Formula; Symmetry; System; Method; Remark; Result; expt.
ordered AlAs0.5Sb0.5; P-4m2, tetragonal; Sb_As (q = 0) center, supercell size: 32 atoms, reference: pure elements; PBE+D3(BJ); doubtful: it includes the strain energy of another functional's geometry; defect formation energy 0.5 eV; -
ZnO; -; -; LDA; doubtful: it includes the strain energy of another functional's geometry; energy of formation -1.6 eV per atom; formation enthalpy = -348.28 kJ/mol (298.15 K)
chalcopyrite AlCuTe2; -; Si_Al center, substituted fraction x = 1/8; PBEsol; -; substitution energy 1.8 eV; -
ordered Cd0.5Mg0.5Te; P3m1, trigonal; Cl_Te center (next to 1 Cd and 3 Mg), substituted fraction x = 1/18; PBE; -; "lattice constant a 4.658 Å; lattice constant c 7.593 Å; mean distance from the doped site to its 4 nearest neighbours 3.045 Å; change in volume per atom 0.631 %"; -
ordered Ca3AsICl0.5Br1.5; P-4m2, tetragonal; -; PBEsol; -; volume 30 Å³ per atom; -
Pt2Pd4Ge3; Amm2, orthorhombic; -; PBEsol; -; density of states within about 0.4 eV of the Fermi level 0.238 states/eV per atom; -
LaYH2O4; Pm; -; PBEsol; -; "calculated widest gap near the Fermi level 3.857 eV; calculated gap between filled and empty levels 3.857 eV"; -
ordered PbS0.5Se0.5; R-3m, rhombohedral; (11-20) face, 8.5 Å slab; PBEsol; -; ionization potential 4.7 eV; -
Ag2Sc; I4/mmm, tetragonal; (100) face, 7.1 Å slab; PBEsol; doubtful: it includes the strain energy of another functional's geometry; surface energy 1.6 J/m²; -
LuGa3; Pm-3m; (111) surface, 12.0 Å film; SCAN; -; density of states within about 0.2 eV of the Fermi level 0.345 states/eV per atom; -
InCuS2; P63/mmc, hexagonal; (11-20) face, 5.9 Å slab; CHGNet 0.3.0+D3(BJ) (machine-learned potential); -; surface energy 0.4 J/m²; -
Sc2YN3; I4/mmm, tetragonal; (110) face, 9.3 Å slab; AM05; -; density of states within about 0.2 eV of the Fermi level 0.017 states/eV per atom; -
PbTe; -; thin (001)-oriented layer, ~10 Å thick, outermost Pb replaced by Sn; HSE06; doubtful: the step to a band edge, which was taken from another method's bands, may not hold here; ionization potential 4.5 eV; -
AlZr2N; P63/mmc, hexagonal; (10-10) face, 5.6 Å slab; r2SCAN; -; work function 4.1 eV; -
InN; -; Ge_N center, substituted fraction x = 1/18; PBEsol; doubtful; "net spin moment of the cell 0.182 μB; largest spin moment on one atom 0.029 μB"; -
SnHfS4; -; thin (110)-oriented layer, roughly 8 Å in thickness, corresponding to a {100} face of the cubic parent; HSE06@PBE; -; calculated smallest direct gap 1.810 eV; -
Ga4InAlAs6; Cm, monoclinic; (010) face, 6.1 Å slab; HSE06@PBE; -; electron affinity 4.7 eV; -
IrTiSi2; Pmc21, orthorhombic; (010) face, 14.0 Å slab; PBE; -; density of states within about 0.2 eV of the Fermi level 0.642 states/eV per atom; -
ordered HfGe1.5Si0.5N4; R-3m, rhombohedral; -; PBEsol; doubtful: the cell and its end members may not have kept one structure; energy of mixing from Ge5SiN8 and Hf5SiN8 in the R-3m structure 120.9 meV/atom; -
VTi2CN2; P3m1, trigonal; v_N (q = 0) center (next to 6 Ti), 24-atom host supercell; r2SCAN; -; density of states within about 0.4 eV of the Fermi level 0.463 states/eV per atom; -
W2GaCuO8; P2, monoclinic; N_O center (site 3 of 4), 3.12% N doping; PBEsol; -; "net spin moment of the cell 1 μB; largest spin moment on one atom 0.250 μB"; -
CdH2O2; P-3m1, trigonal; Sb_Cd center, substituted fraction x = 1/9; rev-vdW-DF2; -; "calculated widest gap near the Fermi level 1.371 eV; calculated gap between filled and empty levels 0.000 eV"; CdH2O2 (P-3m1): band gap = 4.45 eV (nanostructure, 40 nm, optical absorption)
PdTiSi2; Pmc21, orthorhombic; (010) face, 9.5 Å slab; PBE; -; density of states within about 0.2 eV of the Fermi level 0.557 states/eV per atom; -
PtTiGe2; Pmn21, orthorhombic; -; PBEsol; -; "lattice constant a 3.692 Å; lattice constant b 5.608 Å; lattice constant c 6.261 Å; density 9.945 g/cm³; mean distance to the nearest neighbour 2.559 Å; shortest distance between two atoms 2.555 Å"; -
W2MoSi6; C222; (001) surface, 6.6 Å film; r²SCAN+D3(BJ); -; work function 4.2 eV; -
Mg2CdHgI8; Pm; -; revPBE+D3; doubtful; hole mass (harmonic mean over directions) 1.325 m_e; -
WSiGe; Pmmn, orthorhombic; Zr_W center (next to 4 Ge and 6 Si), 12.5% Zr doping; PBE; -; density of states within about 0.4 eV of the Fermi level 0.265 states/eV per atom; -
In2Sr4PN; Amm2, orthorhombic; (010) face, 7.9 Å slab; r²SCAN+SOC; doubtful: it includes the strain energy of another functional's geometry; surface energy 0.6 J/m²; -
MoTaSe4; Cm, monoclinic; V_Se (q = 0) center (site 1 of 4), supercell size: 36 atoms, reference: pure elements; SevenNet-l3i5 (machine-learned potential); doubtful: it includes the strain energy of another functional's geometry; defect formation energy 2.2 eV; -
Cd5ZnS3Se3; P3m1; neutral Li interstitial, 48-atom cell, from the pure elements; PBE+D3(BJ); doubtful: it includes the strain energy of another functional's geometry; defect formation energy -0.4 eV; -
MoS3; Imma; neutral Mo vacancy, 32-atom cell; PBEsol; -; density of states within about 0.4 eV of the Fermi level 0.579 states/eV per atom; -
IrTaSi2; Pmn21, orthorhombic; -; PBE; -; density of states within about 0.2 eV of the Fermi level 0.395 states/eV per atom; -